First-principles data

compound & symmetry & system & method & remark & result & experiment \\
\hline
orthorhombic Rb$_4$O$_8$ICl$_3$ & Imm2, No. 44 & +2% [010] uniaxial strain, lateral dimensions fixed & r2SCAN meta-GGA & - & CBM effective mass 0.90 m0 & - \\
orthorhombic TiZr$_3$Ni$_4$ & Pmmm, No. 47 & - & r2SCAN meta-GGA & - & calculated band gap 0.00 eV & - \\
hexagonal YPdGa & P$\bar{6}$2m, No. 189 & - & TM & - & calculated band gap 0.00 eV & - \\
SrMoO3 & Imma & - & HSE06 hybrid DFT & - & D(E) averaged from about 0.4 eV below to about 0.4 eV above E$_F$ 0.304 states/eV per atom & - \\
cubic CS$_2$ & Pa$\bar{3}$, No. 205 & - & HISS & - & calculated minimum direct band gap 4.531 eV; hole eff. mass (directional harmonic avg.) 1.484 m0 & - \\
rhombohedral CaY$_3$Al$_8$ & R3m, No. 160 & biaxially strained by -2% in the (0001) plane & r²SCAN+rVV10 & - & D(E) averaged from about 0.4 eV below to about 0.4 eV above E$_F$ 0.496 states/eV per atom & - \\
rhombohedral MgTi$_3$Co$_4$ & R$\bar{3}$m, No. 166 & - & SevenNet-0 (machine-learned potential) & - & E$_f$ -0.36 eV atom⁻¹ & - \\
Cs6RbKAg4P4 & Cm & - & HSE06 hybrid DFT & doubtful: it includes the strain energy of another functional's geometry & E$_f$ -0.32 eV atom⁻¹ & - \\
C4F6 & R-3m & +1% biaxial strain in the (0001) plane & PBEsol+D3(BJ) & - & volume per atom 12.2 Å3/atom & - \\
rhombohedral BaSnO$_3$ & R$\bar{3}$, No. 148 & - & r2SCAN meta-GGA & - & volume per atom 16.2 Å3/atom & BaSnO3 (Pm-3m): volume = 13.87 Å³/atom (diffraction) \\
tetragonal Cu$_3$VSe$_2$Te$_2$ & I$\bar{4}$m2, No. 119 & - & HSE06 hybrid DFT & - & total-energy difference E − E(ordered Cmm2) 5.083 meV atom⁻¹ & - \\
trigonal CdGeSe & P3m1, No. 156 & - & DFT-LDA & - & E$_f$ -0.07 eV atom⁻¹ & - \\